r2SCANh run on Ag15BiAl16Te8S24 [P1] finished: mean atomic volume = 23.6 A^3/atom
HSE06+D3 run on ScClF2 [C2/m] finished: mean atomic volume = 17.2 A^3/atom
r²SCAN run on NaHf2SnB3 [P-6m2] finished: mean atomic volume = 14.9 A^3/atom
r²SCAN run on Mn4FeGeB2 [I4/mcm] finished: mean atomic volume = 10.7 A^3/atom
r2SCAN+rVV10 run on BiAlO3 [I4/m] finished: mean atomic volume = 12.5 A^3/atom
HSEsol run on LaBO3 [C2/c] finished: mean atomic volume = 12.3 A^3/atom; vs expt.: LaBO3 (Pnma): volume = 12.39 Å³/atom (296 K, diffraction)
GGA-PBEsol run on LaBi3O6 [Ia-3] finished: mean atomic volume = 17.2 A^3/atom
r²SCAN run on Al23GeB8N32 [P1] finished: mean atomic volume = 9.7 A^3/atom